DFT results

With DFT (r2SCAN), we obtain for CmF$_{3}$ (P6$_{3}$/mmc, hexagonal) (remark: the magnetic order is undecided) a max. atomic moment of 6.47 μB, a saturation magnetization of 1.58 T and an energy gain of the FM state over the most stable alternative spin configuration of 0.0 meV per magnetic atom.

Calculations on KMnCrTe$_{2}$ (I$\bar{4}$m2, tetragonal) with DFT (r2SCAN) yield a max. atomic moment of 4.16 μB, a saturation magnetization of 0.00 T and an energy gain of the FM state over the most stable alternative spin configuration of -438 meV per magnetic atom.

With DFT-PBE, we obtain for ScFeH$_{7}$ (R3m, rhombohedral) a ΔH$_{f}$ of -0.2 eV atom⁻¹.

With r2SCAN+U, we obtain for CaCrF$_{7}$ (Imma, orthorhombic) (element: Li) a V$_{avg}$ for Li intercalation of 6.08 V and a Li intercalation capacity of 116 mAh/g.

Calculations on CsNa$_{2}$Au$_{3}$Bi$_{2}$ (P$\bar{3}$m1, trigonal) with r2SCAN+rVV10 yield a crystallographic density D$_{x}$ of 8.00 g/cm³, a decomposition energy (negative if stable) of 117 meV atom⁻¹ and an atomisation energy per atom of 2.71 eV atom⁻¹.

With DFT (r2SCAN), we obtain for UNb$_{4}$N$_{5}$ (P6$_{3}$/mmc, hexagonal) a theoretical energy band gap of 0.0 eV.

Calculations on ordered In$_{0.75}$Al$_{0.25}$N (I$\bar{4}$2m, tetragonal) with DFT (r2SCAN) yield a crystallographic density D$_{x}$ of 6.29 g/cm³, a decomposition energy (negative if stable) of 36 meV atom⁻¹ and an atomisation energy per atom of 4.19 eV atom⁻¹.

Calculations on tetragonal Ru$_{2}$Ge$_{3}$ with DFT (r2SCAN) yield a net magnetic moment μ of 0.0 Bohr magnetons per atom.

Calculations on Li$_{4}$SbO$_{5}$ (P$\bar{1}$, triclinic) with a learned potential, on a structure that the potential relaxed and DFT didn't yield a volume after relaxation with a machine-learning interatomic potential instead of DFT of 9.25 Å3/atom, an energy of formation ΔE$_{f}$ from a machine-learned interatomic potential at the geometry optimized with that potential rather than DFT of -1.992 eV atom⁻¹ and an energy relative to competing phases from a machine-learning potential, on a geometry optimized with the potential but not with DFT of 39 meV atom⁻¹.

Calculations on AgCoF$_{4}$ (Cmmm, orthorhombic) with r2SCAN+U yield a crystallographic density D$_{x}$ of 4.86 g/cm³ and a decomposition energy (negative if stable) of 27 meV atom⁻¹.

With DFT (r2SCAN), we obtain for ZrVF6 (Fm-3m) a net magnetic moment μ of 0.0 Bohr magnetons per atom.

Calculations on Sr$_{2}$CrN$_{3}$ (P$\bar{1}$, triclinic) with hybrid DFT (HSE06) yield a theoretical energy band gap of 1.9 eV.

Calculations on anosovite-type Ta$_{3}$N$_{5}$ with r2SCANh yield a ΔH$_{f}$ of -1.3 eV atom⁻¹. When it is measured, the formation enthalpy is -849.8 kJ/mol (powder, high-temperature oxide melt drop solution calorimetry).

Calculations on KMnF$_{4}$ (P2/c, monoclinic) with r2SCAN+rVV10 yield an atomic volume of 15 Å3/atom. As measured, KMnF4 (P21/c) has a volume of 14.15 Å³/atom (293 K, diffraction).

Calculations on mullite-type Bi$_{2}$Fe$_{2}$Al$_{2}$O$_{9}$ with r2SCAN+U yield a crystallographic density D$_{x}$ of 6.20 g/cm³ and a decomposition energy (negative if stable) of 18 meV atom⁻¹.

Calculations on Tl6TeO12 (R-3) with DFT (r2SCAN) yield a theoretical energy band gap of 0.1 eV.

With DFT (r2SCAN), we obtain for KAlTiO$_{4}$ (P31c, trigonal) an atomic volume of 16 Å3/atom.

Calculations on KHSO$_{4}$ (P2$_{1}$, monoclinic) (start: r²SCAN) with GW (G₀W₀@r2SCAN) yield a theoretical energy band gap of 9.7 eV.

Calculations on B$_{8}$Se$_{12}$S$_{3}$I$_{6}$ (P2$_{1}$/m, monoclinic) with r2SCAN+rVV10 (remark: without LO-TO splitting) yield an ω$_{max}$(Γ) of 958 cm^-1.

With GW (G₀W₀@r2SCAN), we obtain for KAg2TaS4 (Ama2) (start: r²SCAN) a theoretical energy band gap of 3.4 eV.

With DFT (r2SCAN), we obtain for Li$_{2}$ZnO$_{2}$ (Fdd2, orthorhombic) a net magnetic moment μ of 0.0 Bohr magnetons per atom.

Calculations on YbMn$_{2}$Sb$_{2}$ (P$\bar{3}$m1, trigonal) with r2SCAN+rVV10 yield a max. atomic moment of 4.18 μB, a saturation magnetization of 0.00 T and a magnitude of the spin polarisation P at the Fermi energy of 0.0 %. In experiments on it, the ordered moment is 3.6 μB (for Mn, give or take 0.1, by neutron diffraction).

With DFT (r2SCAN), we obtain for Cu2Ga2Nd (I4/mmm, no. 139) (remark: 4f moments left out) a net magnetic moment μ of 0.0 Bohr magnetons per atom.

Calculations on Rb$_{2}$PtAs$_{2}$ (Cmcm, orthorhombic) with r2SCAN+rVV10 yield an atomic volume of 29 Å3/atom.